Computed values

Compound, Symmetry, Case, Functional, "Calculated direct gap Eg,dir [eV]", measured
Mg2Cd3S5, R-3m, "(11-20) surface, 5.6 Å film", HSE06, 0.453, -
Mg5ZnO6, P-4m2, "(110) surface, 11.9 Å film", LDA, 2.167, -
BaBiLi(11-20) surface, "P63/mmc, No. 194", 5.0 Å thick film, vdW-DF-cx, 0.716, -
At3KRb2, "P-3m1, No. 164", -, HSE06, 3.850, -
Au5BiS4(100) surface, "P-1, No. 2", 12.1 Å thick film, HSE06, 1.236, -
ordered Sr0.5Ca0.5TiO3(100) surface, "I-42m, No. 121", 5.4 Å thick film, HSE06, 4.773, -
SiP (silicon phosphide), "R3m, No. 160", "2D slab, 4L", rVV10, 1.766, bulk SiP (Cmc21): band gap = 1.71 eV
ordered Ga0.8Al0.2Sb(100) surface, "I-4m2, No. 119", 6.5 Å thick film, r2SCAN, 0.478, "Ga0.8Al0.2Sb (alloy, F-43m): band gap = 0.94 eV (300 K, cast ingot, p-type 8.6e17 to 2.8e18 cm-3, optical)"